DFT results

Formula	Space group	Theory	Energy of formation [eV/atom]	experiment
GaS	C2/m	r²SCAN+rVV10	-0.7	GaS (P63/mmc): formation enthalpy -209.2 kJ/mol (298 K)
Li3 Se1	P63/m	r2SCAN meta-GGA	-1.0	-
Al1 Pd2 Sr2	Fdd2	r2SCAN meta-GGA	-0.7	-
Bi2 Cu1 K1 S4	C2/m	r²SCAN+rVV10	-0.6	-
Ge3 Tc2 Y3	Cmcm	DFT (PBEsol)	-0.7	-
RaBaPt	R3m	r2SCAN meta-GGA	-0.7	-
N2 Na1 Ta1	P2/c	r2SCAN meta-GGA	-1.1	-
Mg3Ti5C2O4	R-3m	r2SCAN meta-GGA	-2.0	-
Al1 Be1 La1 Si2	P3m1	r2SCAN meta-GGA	-0.3	-
B2 Be1 Na2 O5	C2	r2SCAN meta-GGA	-2.5	-
B1 In2 La1 Ru2	P4/mmm	r2SCAN meta-GGA	-0.5	-
MgPtPb	F-43m	r²SCAN+rVV10	-0.5	-
ordered Hf2Te0.5Se0.5	P-6m2	r2SCAN meta-GGA	-0.7	-
Br1 Cd1 N1 O3	Pna21	r²SCAN+rVV10	-0.7	-
K2Pd(CN)4	I41/amd	PBE0	-0.1	-
In1 Pd1	P6/mmm	r2SCAN meta-GGA	-0.6	In1 Pd1 (Pm-3m): formation enthalpy -122.8 kJ/mol (powder, 320 K, liquid-tin solution calorimetry)